Calculated properties

| Formula | Functional | Calculated largest spacing between adjacent energy levels near the Fermi level [eV] | Calculated energy of the lowest unoccupied state relative to the highest occupied state [eV] | experiment |
|---|---|---|---|---|
| cubic perovskite CdCsCl3 | HSE | 3.102 | 3.102 | CdCsCl3 (P63/mmc): optical gap 4.75 eV (optical absorption) |